[DFT-PBEsol] Ga4Sb3P [P-43m]: lattice constant a = 5.945 Å, density = 5.336 g/cm³, mean distance to the nearest neighbour = 2.503 Å
[DFT-PBEsol] willemite-II Si3N4 [I-43d]: volume = 10 Å³ per atom [lab value: Si3N4 (P63/m): volume 10.39 Å³/atom (200 K, diffraction)]
[DFT (LDA)] ordered NbAs0.25P0.75 [Cm], (001) in-plane biaxial strain of +2%: energy relative to the unstrained cell = 11.87 meV/atom, mean in-plane stress, positive in tension = 5.992 GPa
[PBE+D3(BJ)] HfSSe [P3m1], shear strain of +4.5% between the [1-100] and [11-20] directions: energy relative to the unstrained cell = 7.731 meV/atom, shear stress = 2.403 GPa
[DFT-PBE] ordered GaP0.375As0.25Sb0.375 [Pm], (100) in-plane biaxial strain of -1.2%: volume = 24 Å³ per atom
[DFT-PBE] NaCuSe [P4/nmm], (110) in-plane biaxial strain of +2.4% (remark: without LO-TO splitting): top optical phonon = 187 cm⁻¹
[revPBE] AlGa2N3 [Cm] (remark: doubtful: it includes the strain energy of another functional's geometry): energy of formation = -0.5 eV per atom
[PET-OMAD-S (machine-learned potential)] AgCu5Sn2 [Pmm2], (001) in-plane biaxial strain of +1.6%: volume = 15 Å³ per atom
[DFT (LDA)] cinnabar mercuric telluride, (0001) in-plane biaxial strain of -0.5% (remark: doubtful: it relaxed to a cell whose proportions differ from the given one's by over 8%): energy relative to the unstrained cell = 0.304 meV/atom, mean in-plane stress, positive in tension = -0.382 GPa
[rev-vdW-DF2] ordered In1.5Al0.5NSb [Cmm2], under an applied pressure of 3 GPa: volume = 22 Å³ per atom
[DFT-PBE] K2NaCl3 [P-3m1]: static permittivity = 6
[DFT-PBEsol] ScZrGa2 [Pmmm], -2% biaxial strain in the (001) plane: lattice constant a = 2.983 Å, lattice constant b = 3.847 Å, lattice constant c = 6.198 Å, density = 6.435 g/cm³, mean distance to the nearest neighbour = 2.879 Å, shortest distance from Sc to its first shell of neighbours = 2.873 Å
[DFT-PBE] WNb2 [P-3m1], +1% biaxial strain in the (0001) plane (remark: doubtful): mean Fermi velocity = 4.752 10⁵ m/s
[DFT-HSE06] CdZn2S2Se [I-4m2], -1% uniaxial strain along [100]: theoretical band gap = 2.5 eV
[DFT (LDA)] CdTe (cadmium(II) telluride): volume = 33 Å³ per atom [lab value: volume 34.01 Å³/atom (diffraction)]
[MACE-MPA-0 (machine-learned potential)] Si7C [C2/m], (001) in-plane biaxial strain of +0.75%: energy relative to the unstrained cell = 0.972 meV/atom, mean in-plane stress, positive in tension = 1.161 GPa
[vdW-DF] omega-titanium, under an applied pressure of 3 GPa: density of states within about 0.2 eV of the Fermi level = 1.004 states/eV per atom
[DFT-HSE06] WS3 (tungsten trisulphide) [P4/ncc], under an applied pressure of 1.5 GPa: theoretical smallest direct gap = 1.305 eV
[HSE06@PBE] ordered Mg0.25Zn0.75O [Pm], shear strain of +1.5% between the [100] and [001] directions: theoretical smallest direct gap = 3.001 eV [lab value: Mg0.25Zn0.75O (alloy, P63mc): band gap 3.83 eV (film, optical absorption)]
[DFT-PBE] PtSSe, 2D sheet: theoretical smallest direct gap = 1.593 eV
[DFT-r2SCAN] InAlO3 [R32], +1.5% uniaxial deformation along [0001]: energy relative to the unstrained cell = 1.741 meV/atom, uniaxial stress, positive in tension = 3.886 GPa
[DFT-PBE] Al2NP [P-4m2]: energy of formation = -0.8 eV per atom
[DFT-PBEsol] TiMoCu2 [P4mm]: density of states within about 0.2 eV of the Fermi level = 1.052 states/eV per atom, mean Fermi velocity = 2.140 10⁵ m/s
[MACE-MPA-0 (machine-learned potential)] ScLuO3 [P3m1]: elastic constant C11 = 268.2 GPa, elastic constant C12 = 147.4 GPa, elastic constant C13 = 107.9 GPa, elastic constant C33 = 190.0 GPa, elastic constant C44 = 85.75 GPa